Computed values

Measurements on SrPbO3 (Pnma) find a volume of 14.54 Å³/atom (diffraction). Within DFT-r2SCAN, orthorhombic SrPbO3 (Pnma) is found to have a cell volume per atom of 14.8 A^3/atom.

Bi2GeS4 (No. 166) was studied in HSE06+D3, where its cell volume per atom equals 23.1 A^3/atom.

BaAuSn (Imm2) was studied in r²SCAN+rVV10, where its cell volume per atom equals 28.7 A^3/atom.

PaBe13 (No. 226) was studied in DFT-r2SCAN, where its cell volume per atom equals 9.5 A^3/atom.

chromium trifluoride (CrF3) (No. 167) was studied in DFT-r2SCAN, where its cell volume per atom equals 11.7 A^3/atom.

In the lab, Sc2GeO5 (C2/c) shows a volume of 12.69 Å³/atom (diffraction). Sc2GeO5 (Amm2) was studied in DFT-r2SCAN, where its cell volume per atom equals 12.2 A^3/atom.

TlAs (No. 216) was studied in DFT-r2SCAN, where its cell volume per atom equals 30.8 A^3/atom.

Experiment gives InTe (Fm-3m) a volume of 29.22 Å³/atom (diffraction). Within HSE06+D3, InTe (I4/mcm) is found to have a cell volume per atom of 29.8 A^3/atom.

Tb6ErTe8 (No. 225) was studied in DFT-r2SCAN, where its cell volume per atom equals 31.0 A^3/atom.

V3Co20B6 (No. 225) was studied in DFT-r2SCAN, where its cell volume per atom equals 9.6 A^3/atom.

Measurements on LaIr2 (Fd-3m) find a volume of 18.92 Å³/atom (diffraction). LaIr2 (No. 227) was studied in DFT-r2SCAN, where its cell volume per atom equals 19.0 A^3/atom.

Within HSEsol, HfSnO4 (P2/c) is found to have a cell volume per atom of 11.8 A^3/atom.

Within DFT-r2SCAN, LiAgGa (No. 187) is found to have a cell volume per atom of 16.4 A^3/atom.

Al2VO5 (No. 15) was studied in r²SCAN+U, where its cell volume per atom equals 9.2 A^3/atom.

Within r²SCAN+rVV10, CaCu2O2 (I41/amd) is found to have a cell volume per atom of 12.8 A^3/atom.

In experiments on K2SeO4 (Pnma), the volume is 17.19 Å³/atom (diffraction). potassium selenate (K2SeO4) (No. 14) was studied in r²SCAN+rVV10, where its cell volume per atom equals 14.9 A^3/atom.

Ti4SnN3 (P63/mmc) was studied in DFT-r2SCAN, where its cell volume per atom equals 11.8 A^3/atom.

Within DFT-r2SCAN, NiAuIn4 (No. 123) is found to have a cell volume per atom of 21.5 A^3/atom.

Within HSEsol, CaGa2SnAs4 (No. 121) is found to have a cell volume per atom of 26.5 A^3/atom.

Measurements on ErCu2In (Fm-3m) find a volume of 17.58 Å³/atom (diffraction). Within DFT-r2SCAN, ErCu2In (No. 225) is found to have a cell volume per atom of 17.4 A^3/atom.

As measured, Zn3O(SO4)2 (P21/m) has a volume of 12.29 Å³/atom (diffraction). Within DFT-r2SCAN, zinc oxysulfate (Zn3O(SO4)2) (No. 11) is found to have a cell volume per atom of 12.3 A^3/atom.

In7AlAs8 (No. 216) was studied in r²SCAN+rVV10, where its cell volume per atom equals 27.4 A^3/atom.

Ba4SnAs4 (No. 137) was studied in r²SCAN+rVV10, where its cell volume per atom equals 35.0 A^3/atom.

Within DFT-r2SCAN, La2ZrO5 (No. 62) is found to have a cell volume per atom of 16.5 A^3/atom.

Measurements on Ag2CrO4 (Pnma) find a volume of 13.99 Å³/atom (diffraction). Within r²SCAN+rVV10, silver(I) chromate (Ag2CrO4) (No. 62) is found to have a cell volume per atom of 13.4 A^3/atom.

Within DFT-r2SCAN, CuMgInTe3 (C2221) is found to have a cell volume per atom of 31.5 A^3/atom.

Within DFT-r2SCAN, Sc5SbSe5 (No. 8) is found to have a cell volume per atom of 22.8 A^3/atom.

Measurements on Sr3Ti2O7 (I4/mmm) find a volume of 12.92 Å³/atom (diffraction). Within DFT-r2SCAN, Ruddlesden–Popper Sr3Ti2O7 (I4/mmm) is found to have a cell volume per atom of 12.9 A^3/atom.

Within DFT-r2SCAN, Mg3Zr2O7 (No. 63) is found to have a cell volume per atom of 11.9 A^3/atom.

Within DFT-r2SCAN, Hf3TiC4 (Pm-3m) is found to have a cell volume per atom of 12.0 A^3/atom.

Within DFT-r2SCAN, GdHfB4 (P6/mmm) is found to have a cell volume per atom of 11.1 A^3/atom.

Within DFT-r2SCAN, Ag2Si (No. 225) is found to have a cell volume per atom of 18.2 A^3/atom.